Relaxed structures from a DFT study of W on Ti's site in BaTiO3 (R3m)

They can include metastable forms and reference structures, such as a clean host or a free molecule. Learned potentials proposed many of the starting structures, and made any amorphous part.

A periodic cell (Ba12O36Ti11W, charge +2), relaxed in r2SCAN with forces of up to 0.38 eV/Å left:
60
Lattice="-5.6797 6.5584 -4.6628 2.8399 8.198 4.6628 5.6797 6.5584 -4.6628" pbc="T T T"
O -2.838 9.826 -6.895
O 2.844 9.796 -6.876
O -1.359 12.338 -6.876
O 1.365 12.338 -6.869
O 0.009 14.7 -6.875
O 1.44 17.229 -6.906
W -0.005 13.114 -5.787
O -2.839 6.535 -4.55
O 2.842 6.547 -4.566
O 1.402 9.039 -4.587
O 4.283 9.021 -4.578
O -1.377 9.055 -4.57
Ba -2.845 11.466 -4.645
O 0.008 11.546 -4.634
Ba 2.862 11.47 -4.638
O -1.369 13.914 -4.63
O 1.374 13.914 -4.637
O 4.22 13.963 -4.573
O 2.829 16.352 -4.567
Ti 5.689 9.853 -3.58
Ti -0.007 9.724 -3.498
Ti 2.929 14.808 -3.511
Ba -2.819 8.209 -2.323
O 0.005 8.223 -2.273
Ba 2.836 8.2 -2.308
O -1.436 10.686 -2.252
O 1.445 10.676 -2.256
Ba -0.002 13.126 -2.288
O 2.831 13.083 -2.252
Ba 5.68 13.116 -2.311
O 4.264 15.572 -2.262
Ba 2.837 18.018 -2.325
O -1.39 5.763 -2.227
O 1.388 5.775 -2.233
O 4.239 10.665 -2.25
O -2.83 13.089 -2.245
O -1.392 15.584 -2.243
O 1.39 15.586 -2.248
Ti -2.838 11.484 -1.255
Ti 2.839 11.47 -1.268
Ti -0.004 16.384 -1.258
Ti -0.002 6.505 -1.228
Ti 5.683 16.42 -1.192
Ba -0.002 9.857 0.01
Ba 5.675 9.868 0.025
Ba 2.837 14.739 -0.002
Ba -2.834 14.751 -0.004
O 1.384 2.483 0.103
O 0.002 4.912 0.078
O 1.456 7.397 0.096
O 2.85 9.792 0.095
O -1.395 12.313 0.113
O 1.395 12.308 0.095
O 4.285 12.317 0.089
O 7.076 12.325 0.098
Ti 2.751 8.246 1.15
Ti 0.016 13.103 1.064
Ti 5.662 13.093 1.064
Ba 2.847 11.471 2.324
O 1.418 9.016 2.396

A periodic cell (Ba26O78Ti25W, charge +2), relaxed in r2SCAN:
130
Lattice="-2.8399 11.4772 -4.6628 -8.5196 -1.6396 -9.3255 -5.6797 6.5584 9.3255" pbc="T T T"
O -9.917 4.115 -11.557
O -9.997 9.052 -11.533
W -11.359 9.841 -10.445
Ba -8.496 8.192 -9.305
O -11.364 8.256 -9.29
O -12.73 10.633 -9.296
O -9.991 10.629 -9.298
O -8.532 3.25 -9.225
O -9.974 5.776 -9.225
O -7.142 10.67 -9.229
O -14.185 13.101 -9.248
Ti -8.497 1.681 -8.247
Ti -11.364 6.443 -8.165
Ti -8.399 11.543 -8.157
Ba -8.508 4.918 -6.986
Ba -11.355 9.843 -6.959
Ba -5.671 9.838 -6.999
O -8.529 -0.059 -6.872
O -9.971 2.477 -6.897
O -7.093 2.463 -6.903
O -11.359 4.935 -6.936
O -5.684 4.884 -6.897
O -12.797 7.409 -6.908
O -9.919 7.404 -6.911
O -7.122 7.392 -6.898
O -8.529 9.81 -6.908
O -12.745 12.307 -6.918
O -9.966 12.303 -6.91
Ti -11.358 3.227 -5.882
Ti -5.675 3.283 -5.915
Ti -8.53 8.195 -5.928
Ti -11.348 13.116 -5.929
Ba -5.684 6.547 -4.664
Ba -11.356 6.563 -4.654
Ba -14.193 11.479 -4.658
Ba -8.521 11.482 -4.656
O -5.691 1.597 -4.564
Ba -8.512 1.665 -4.638
O -9.918 4.122 -4.579
O -7.125 4.111 -4.569
O -4.234 4.11 -4.566
O -8.52 6.534 -4.571
O -12.751 9.037 -4.573
O -9.959 9.034 -4.567
O -7.065 9.032 -4.57
O -4.259 9.019 -4.579
O -5.677 11.435 -4.559
O -11.357 11.452 -4.567
O -15.59 13.945 -4.562
O -12.802 13.952 -4.574
O -9.915 13.952 -4.573
Ti -8.517 4.923 -3.592
Ti -2.832 4.932 -3.594
Ti -11.356 9.839 -3.591
Ti -5.724 9.829 -3.582
Ti -14.165 14.747 -3.599
O -4.27 0.808 -2.269
Ba -11.358 3.3 -2.327
Ba -5.673 3.295 -2.329
Ba -14.185 8.209 -2.343
Ba -8.526 8.194 -2.328
Ba -2.839 8.175 -2.319
Ba -11.353 13.118 -2.335
Ba -5.707 13.118 -2.32
O -2.84 3.233 -2.226
O -8.518 3.253 -2.238
O -12.763 5.755 -2.234
O -9.97 5.756 -2.234
O -7.074 5.76 -2.241
O -4.282 5.757 -2.235
O -11.365 8.174 -2.232
O -5.671 8.183 -2.241
O -12.806 10.681 -2.233
O -9.907 10.675 -2.237
O -7.109 10.665 -2.241
O -4.203 10.688 -2.21
O -14.204 13.102 -2.233
O -8.517 13.088 -2.229
O -12.765 15.588 -2.235
Ti -11.354 6.561 -1.254
Ti -5.684 6.561 -1.26
Ti -14.193 11.492 -1.266
Ti -8.532 11.472 -1.253
Ti -2.771 1.677 -1.204
Ba -14.189 4.922 0.001
Ba -8.514 4.929 -0.005
Ba -2.847 4.909 -0.006
Ba -11.352 9.841 -0.003
Ba -5.704 9.826 0.02
Ba -8.545 14.767 0.001
O -4.288 2.465 0.095
O -1.418 2.461 0.091
O -11.363 4.893 0.107
O -5.674 4.894 0.097
O -12.823 7.396 0.111
O -9.921 7.397 0.095
O -7.124 7.396 0.093
O -4.228 7.414 0.098
O -8.518 9.817 0.095
O -12.759 12.308 0.096
O -9.959 12.311 0.098
O -7.043 12.32 0.099
O -11.361 14.724 0.098
Ti -5.689 3.278 1.069
Ti -8.521 8.2 1.074
Ti -11.367 13.114 1.072
Ti -5.784 13.171 1.178
Ba -11.334 6.573 2.34
Ba -5.694 6.555 2.333
Ba -8.531 11.477 2.335
O -7.128 4.113 2.424
O -4.224 4.129 2.435
O -8.521 6.533 2.43
O -9.968 9.032 2.429
O -7.07 9.043 2.424
O -5.663 11.463 2.409
O -7.07 13.934 2.382
O -9.895 13.953 2.437
O -8.507 16.353 2.436
Ti -8.516 4.92 3.401
Ti -5.673 9.849 3.403
Ti -8.576 14.799 3.461
Ba -8.495 8.214 4.658
O -7.075 5.758 4.764
O -4.278 5.758 4.754
O -5.672 8.172 4.756
O -7.117 10.678 4.756
O -8.508 13.087 4.753
Ti -5.665 6.573 5.732
O -7.134 7.391 7.102

A periodic cell (Ba12O36Ti11W, charge +2), relaxed in HSE06:
60
Lattice="-5.6797 6.5584 -4.6628 2.8399 8.198 4.6628 5.6797 6.5584 -4.6628" pbc="T T T"
O -2.845 9.812 -6.879
O 2.847 9.775 -6.864
O 1.448 17.24 -6.885
O -1.351 12.346 -6.833
O 1.358 12.34 -6.831
O 0.001 14.684 -6.837
W 0.001 13.114 -5.784
O 2.842 6.526 -4.553
O 1.381 9.048 -4.574
O 4.294 9.026 -4.56
O 0.004 11.544 -4.608
Ba 2.858 11.462 -4.648
O -1.375 13.915 -4.604
O 1.381 13.918 -4.604
O 4.208 13.971 -4.56
O -2.839 6.523 -4.534
O -1.362 9.068 -4.544
O 2.83 16.335 -4.543
Ti 5.679 9.868 -3.63
Ti 2.924 14.8 -3.559
Ti 0.001 9.722 -3.535
Ba -2.832 8.215 -2.338
O 0.001 8.213 -2.266
Ba 2.829 8.207 -2.341
Ba 0 13.117 -2.305
Ba 5.683 13.11 -2.34
O 4.278 15.577 -2.253
Ba 2.833 18.017 -2.336
O -1.38 5.77 -2.214
O 1.377 5.782 -2.221
O -1.45 10.69 -2.228
O 1.46 10.679 -2.235
O 4.232 10.67 -2.233
O -2.833 13.081 -2.223
O 2.837 13.075 -2.236
O -1.38 15.594 -2.222
O 1.379 15.597 -2.222
Ti -0.001 6.515 -1.283
Ti -2.841 11.488 -1.296
Ti 2.843 11.476 -1.312
Ti -0.006 16.389 -1.294
Ti 5.688 16.411 -1.258
Ba 2.825 4.9 0.012
Ba -0.002 9.858 -0.025
Ba 5.685 9.863 0.003
Ba 2.839 14.738 -0.025
Ba -2.835 14.753 -0.011
O 1.369 2.49 0.131
O -0.002 4.904 0.085
O 1.476 7.407 0.11
O 2.856 9.774 0.115
O -1.382 12.32 0.137
O 1.388 12.313 0.11
O 4.296 12.317 0.101
O 7.067 12.329 0.123
Ti 0.025 13.108 1.027
Ti 5.658 13.097 1.025
Ti 2.758 8.243 1.105
Ba 2.849 11.473 2.316
O 1.408 9.02 2.406

A periodic cell (Ba12O36Ti11W, charge +1, net moment 1 μB), relaxed in HSE06 with forces of up to 0.28 eV/Å left:
60
Lattice="-5.6797 6.5584 -4.6628 2.8399 8.198 4.6628 5.6797 6.5584 -4.6628" pbc="T T T"
O -2.834 9.817 -6.884
O 2.843 9.761 -6.863
O 1.431 12.314 -6.907
O 0.022 14.762 -6.928
O 1.454 17.244 -6.884
O -1.333 12.353 -6.821
W 0.025 13.127 -5.788
Ba 2.869 11.464 -4.654
O -2.834 6.535 -4.567
O 1.396 9.015 -4.565
O 4.287 9.023 -4.572
O 0.028 11.46 -4.579
O 1.349 13.907 -4.628
O -1.431 13.969 -4.574
O 2.846 6.514 -4.535
O -1.364 9.055 -4.549
O 4.192 13.965 -4.55
O 2.826 16.329 -4.539
O 1.388 18.88 -4.533
Ti 0.007 9.784 -3.583
Ti 5.691 9.81 -3.598
Ti 2.945 14.814 -3.517
Ba -2.82 8.211 -2.339
Ba 2.834 8.21 -2.338
Ba -0.003 13.114 -2.304
Ba 5.688 13.102 -2.343
O 4.256 15.562 -2.258
Ba 2.847 18.033 -2.332
O -1.37 5.767 -2.215
O 1.396 5.768 -2.218
O 0.01 8.191 -2.239
O -1.455 10.685 -2.219
O 1.453 10.678 -2.226
O 4.212 10.689 -2.227
O -2.837 13.081 -2.216
O 2.815 13.087 -2.233
O -1.388 15.607 -2.225
O 1.376 15.599 -2.238
Ti 0.01 6.525 -1.28
Ti -2.837 11.49 -1.285
Ti 2.827 11.478 -1.292
Ti -0.01 16.393 -1.295
Ti 5.707 16.41 -1.251
Ba 2.824 4.904 0.012
Ba 0.013 9.863 -0.019
Ba 5.679 9.862 -0.013
Ba 2.831 14.748 -0.008
Ba -2.836 14.753 -0.005
O 1.389 2.499 0.097
O 0.004 4.899 0.102
O 1.466 7.41 0.117
O 2.832 9.808 0.117
O -1.393 12.318 0.122
O 1.374 12.329 0.121
O 4.291 12.319 0.102
Ti 5.65 13.092 1.035
Ti 2.812 8.22 1.066
Ti -0.021 13.145 1.052
Ba 2.835 11.481 2.321
O 1.386 9.023 2.434

A periodic cell (Ba12O36Ti11W, charge +2), relaxed in DD-RSH-CAM with forces of up to 0.12 eV/Å left:
60
Lattice="-5.6797 6.5584 -4.6628 2.8399 8.198 4.6628 5.6797 6.5584 -4.6628" pbc="T T T"
O -2.847 9.806 -6.878
O 2.848 9.766 -6.864
O 1.45 17.245 -6.885
O -1.343 12.349 -6.82
O 1.35 12.344 -6.817
O 0 14.675 -6.823
W 0.002 13.115 -5.782
Ba 2.858 11.462 -4.653
O 2.843 6.519 -4.552
O 1.378 9.048 -4.572
O 4.298 9.029 -4.559
O 0.005 11.545 -4.602
O -1.374 13.914 -4.595
O 1.38 13.918 -4.597
O 4.202 13.974 -4.559
O -2.84 6.516 -4.531
O -1.356 9.072 -4.54
O 2.828 16.328 -4.539
Ti 5.676 9.879 -3.639
Ti 2.922 14.798 -3.562
Ti 0.004 9.726 -3.54
Ba -2.832 8.218 -2.342
O 0.002 8.211 -2.269
Ba 2.83 8.206 -2.344
Ba -0.001 13.116 -2.305
Ba 5.683 13.111 -2.346
O 4.28 15.577 -2.254
Ba 2.832 18.017 -2.339
O -1.376 5.773 -2.216
O 1.371 5.784 -2.222
O -1.457 10.691 -2.223
O 1.467 10.679 -2.233
O 4.229 10.672 -2.235
O -2.834 13.076 -2.219
O 2.838 13.069 -2.235
O -1.377 15.598 -2.217
O 1.374 15.601 -2.217
Ti -0.001 6.521 -1.293
Ti -2.842 11.488 -1.3
Ti 2.845 11.476 -1.317
Ti -0.006 16.391 -1.297
Ti 5.689 16.406 -1.267
Ba 2.826 4.9 0.009
Ba -0.002 9.857 -0.029
Ba 5.686 9.862 0.002
Ba 2.838 14.74 -0.03
Ba -2.835 14.753 -0.013
O 1.362 2.495 0.135
O -0.003 4.904 0.081
O 1.483 7.409 0.111
O 2.858 9.767 0.118
O -1.376 12.325 0.141
O 1.386 12.314 0.108
O 4.299 12.316 0.099
O 7.06 12.33 0.127
Ti 0.032 13.106 1.021
Ti 5.652 13.094 1.017
Ti 2.76 8.241 1.102
Ba 2.848 11.472 2.312
O 1.407 9.02 2.406

A periodic cell (Ba12O36Ti11W, charge +1, net moment 1 μB), relaxed in DD-RSH-CAM with forces of up to 0.13 eV/Å left:
60
Lattice="-5.6797 6.5584 -4.6628 2.8399 8.198 4.6628 5.6797 6.5584 -4.6628" pbc="T T T"
O 2.838 9.748 -6.862
O -2.838 9.813 -6.885
O 1.438 12.313 -6.907
O 0.024 14.765 -6.921
O 1.463 17.249 -6.881
O -1.325 12.356 -6.804
W 0.032 13.128 -5.793
Ba 2.877 11.462 -4.667
O -2.836 6.531 -4.567
O 1.386 9.019 -4.556
O 4.294 9.024 -4.573
O 0.03 11.447 -4.568
O 1.347 13.904 -4.625
O 2.84 6.507 -4.536
O -1.361 9.054 -4.543
O 4.189 13.967 -4.541
O 2.826 16.326 -4.531
Ti 0.012 9.784 -3.591
Ti 5.695 9.808 -3.605
Ti 2.955 14.819 -3.515
Ba 5.691 13.098 -2.354
Ba -2.817 8.215 -2.339
Ba 2.839 8.211 -2.346
Ba -0.004 13.114 -2.308
O 4.256 15.564 -2.256
Ba 2.845 18.035 -2.337
O -1.361 5.773 -2.212
O 1.392 5.767 -2.216
O 0.012 8.177 -2.232
O -1.462 10.692 -2.212
O 1.455 10.681 -2.226
O 4.203 10.694 -2.225
O -2.837 13.079 -2.215
O 2.813 13.083 -2.235
O -1.385 15.608 -2.223
O 1.37 15.6 -2.233
Ti 0.015 6.531 -1.282
Ti -2.835 11.495 -1.286
Ti 2.826 11.482 -1.298
Ti -0.012 16.394 -1.3
Ti 5.713 16.407 -1.254
Ba 2.824 4.901 0.009
Ba 0.014 9.862 -0.027
Ba 5.681 9.865 -0.018
Ba 2.828 14.749 -0.01
O 1.383 2.5 0.097
O 0.005 4.884 0.103
O 1.471 7.41 0.117
O 4.241 7.415 0.097
O 2.83 9.799 0.119
O -1.387 12.326 0.124
O 1.368 12.331 0.122
O 4.291 12.322 0.1
O 7.057 12.328 0.132
Ti 5.641 13.091 1.03
Ti -0.021 13.152 1.045
Ti 2.815 8.22 1.057
Ba 2.83 11.481 2.311
O 1.377 9.024 2.436
Ba 2.839 8.196 4.66
